Computed values

Task: estimate the PBEsol result for TiCo2Ga (space group P4/mmm).
Answer: atomic volume 12 Å³/atom
In experiments on TiCo2Ga (Fm-3m), the volume is 12.50 Å³/atom (diffraction).

Q: What does PBE give for AuCuFe₂P₂ (space group P-4m2)?
A: The atomic volume is 14 Å³/atom.

Q: What does PBEsol give for Re3B (space group Cmcm)?
A: The atomic volume is 12 Å³/atom.
As measured, Re3B (Cmcm) has a volume of 12.21 Å³/atom (diffraction).

Q: What does PBEsol give for MgCo₂O₃ (space group P3m1) (at 16 GPa)?
A: The atomic volume is 10 Å³/atom.

Task: estimate the PET-OMAD-S (machine-learned potential) result for CdZnSi₂O₆ (space group R3) (+3% uniaxial strain along [1-100]).
Answer: atomic volume 10 Å³/atom

Task: estimate the LDA result for Al₂AsSb (space group R3m).
Answer: atomic volume 25 Å³/atom

Q: What does rev-vdW-DF2 give for D019 Ti₃Ga (space group P6₃/mmc) (+0.75% uniaxial strain along [11-20])?
A: The atomic volume is 16 Å³/atom.
In experiments on unstrained Ti3Ga (P63/mmc), the volume is 16.54 Å³/atom (diffraction).

Task: estimate the SevenNet-0+D3(BJ) (machine-learned potential) result for Al4Te2SeS (space group P3m1).
Answer: atomic volume 26 Å³/atom

Q: What does PBEsol give for TaTi₃Si₄ (space group Pmmm) (+1.5% uniaxial strain along [100])?
A: The atomic volume is 15 Å³/atom.

Q: What does PET-MAD-S 1.6 (machine-learned potential) give for rock-salt lead sulfide (started as Pmmn)?
A: The atomic volume is 27 Å³/atom.
Experiment gives PbS (Fm-3m) a volume of 25.91 Å³/atom (150 K, diffraction).

Task: estimate the SevenNet-0 (machine-learned potential) result for cubic cesium silver antimony chloride.
Answer: atomic volume 32 Å³/atom
Measurements on Cs2AgSbCl6 (Fm-3m) find a volume of 30.32 Å³/atom (213 K, diffraction).

Q: What does PBEsol give for HfSeO₄ (space group P2/m) (at 7.5 GPa)?
A: The atomic volume is 12 Å³/atom.

Q: What does PET-OMAD-S (machine-learned potential) give for HfTi₃O₈ (space group C2/m) (+2% biaxial strain in the (100) plane)?
A: The atomic volume is 11 Å³/atom.

Q: What does optB88-vdW give for ZnIn₄GeN₆ (space group Cm)?
A: The atomic volume is 15 Å³/atom.

Task: estimate the revPBE result for KLaTe2 (space group R-3m) (+2% uniaxial strain along [1-100]).
Answer: atomic volume 42 Å³/atom
As measured, unstrained KLaTe2 (R-3m) has a volume of 38.36 Å³/atom (diffraction).

Task: estimate the PBEsol result for NaFeN (space group P6₃mc) (+1% biaxial strain in the (10-10) plane).
Answer: atomic volume 13 Å³/atom

Q: What does LDA give for HfZrO4 (space group Cmmm)?
A: The atomic volume is 12 Å³/atom.

Q: What does MACE-MPA-0 (machine-learned potential) give for ScGaAlN₃ (space group I4mm) (+1.5% uniaxial strain along [110])?
A: The atomic volume is 10 Å³/atom.

Q: What does PET-OMAD-S (machine-learned potential) give for Ti4MoN5 (space group C2/m) (-1% biaxial strain in the (001) plane)?
A: The atomic volume is 9 Å³/atom.

Q: What does PBEsol give for WMo₂C₃ (space group P-6m2)?
A: The atomic volume is 10 Å³/atom.

Q: What does SevenNet-0 (machine-learned potential) give for scandium niobate (ScNbO₄) (space group P-4m2) (at 5 GPa)?
A: The atomic volume is 10 Å³/atom.

Task: estimate the AM05 result for Tl₂Na₃Ag₃Se₄ (space group Cm).
Answer: atomic volume 27 Å³/atom

Task: estimate the LDA result for tantalum pentoxide (Ta₂O₅) (space group Cmmm).
Answer: atomic volume 14 Å³/atom
Measurements on Ta2O5 (Pmmm) find a volume of 12.73 Å³/atom (diffraction).

Q: What does MACE-MPA-0 (machine-learned potential) give for InAl₃C₃ (space group P-6m2) (+0.75% uniaxial strain along [1-100])?
A: The atomic volume is 14 Å³/atom.

Q: What does PBEsol give for InGaNAs (space group P3m1) (+1% biaxial strain in the (11-20) plane)?
A: The atomic volume is 19 Å³/atom.

Task: estimate the rigid-ion Morse (force field) result for Zn₂Al₂O₅ (space group P6₃/mmc) (-2% biaxial strain in the (10-10) plane).
Answer: atomic volume 10 Å³/atom

Task: estimate the LDA result for ScInN₂ (space group P4/mmm) (at 6 GPa).
Answer: atomic volume 11 Å³/atom

Q: What does rSCAN give for Sn₂SeTe (space group Cm)?
A: The atomic volume is 31 Å³/atom.

Task: estimate the PET-MAD-S 1.6+D3(BJ) (machine-learned potential) result for CdHgTe₂ (space group P3m1) (+1.5% biaxial strain in the (0001) plane).
Answer: atomic volume 35 Å³/atom

Q: What does PBEsol give for silver thiophosphate (Ag₃PS₄) (space group Pmn2₁) (+3.6% biaxial strain in the (001) plane)?
A: The atomic volume is 21 Å³/atom.
Experiment gives unstrained Ag3PS4 (Pmn21) a volume of 21.32 Å³/atom (diffraction).

Task: estimate the SevenNet-0 (machine-learned potential) result for Cd₃SeTe₂ (space group I-4m2).
Answer: atomic volume 34 Å³/atom

Q: What does PBE give for HfSi₂O₆ (space group C222)?
A: The atomic volume is 17 Å³/atom.